{"formula": "cadmium zinc titanium oxide (CdZn₁₅Ti₁₆O₄₈)", "sg": "R3", "xc": "r2SCANh", "net magnetic moment μ [Bohr magnetons per atom]": 0.00}
{"formula": "palladium telluride (Pd₃Te₂)", "sg": "Cmcm", "xc": "revTPSS", "net magnetic moment μ [Bohr magnetons per atom]": 0.00}
{"formula": "yttrium tungsten nitride (YWN₂)", "sg": "P1̄", "case": "(021̄)-oriented surface", "xc": "r2SCAN", "workfunction [eV]": 2.22}
{"formula": "lanthanum neodymium oxide (La₃NdO₆)", "sg": "R3̄", "xc": "HSE06", "remark": "4f levels left out", "computed direct gap Eg^dir [eV]": 5.11, "computed band gap with SOC [eV]": 5.08}
{"formula": "SrSb₂F₁₂", "sg": "P4̄m2", "xc": "HSE06+D3", "formation energy per atom [eV/atom]": -2.69}
{"formula": "La2MgGeO6", "sg": "R-3", "xc": "r2SCAN, harmonic", "r2SCAN frequency of the lowest optical mode at Γ (negative values denote imaginary frequencies) [cm-1]": 43, "r2SCAN maximum zone-center phonon frequency without the nonanalytic correction [cm-1]": 725, "minimum r2SCAN phonon frequency at cell-doubling zone-boundary points (negative if imaginary) [cm-1]": 65, "softest unstable phonon frequency calculated with the r2SCAN functional (negative, or 0 if there is none) [cm-1]": 0, "highest lattice vibrational frequency from the r2SCAN meta-GGA [cm-1]": 725, "r²SCAN mean phonon frequency [cm-1]": 341}
{"formula": "aluminum orthotantalate", "sg": "P2/c", "xc": "HSE06", "atomic volume [Å^3/atom]": 10.0, "experiment": "AlTaO4 (C2/m): volume 11.73 Å³/atom (diffraction)"}
{"formula": "Zn₅SeS₄ (210) surface", "sg": "I4̄", "xc": "r2SCAN", "surface energy per unit area [J/m²]": 0.52}
{"formula": "Ba2MnRuO6", "sg": "C2/m", "case": "(010) surface", "xc": "r2SCAN", "surface energy per unit area [J/m²]": 1.04}
{"formula": "RbK₂ScV₂O₈", "sg": "P3̄m1", "xc": "r2SCAN", "net magnetic moment μ [Bohr magnetons per atom]": 0.00}
{"formula": "Cd₃TeS₂", "sg": "Cc", "xc": "the study of doping limits (r2SCAN+rVV10, against HSE06's band edges)", "n-type Fermi-level pinning position below the conduction band edge [eV]": -0.63, "VBM-referenced Fermi energy at the hole-doping limit [eV]": -0.05, "doping limit (lesser of n-type and p-type) [eV]": -0.63}
{"formula": "Ga15RuSi16O48", "sg": "Cm", "case": "(001) surface", "xc": "r2SCAN", "surface energy per unit area [J/m²]": 1.15}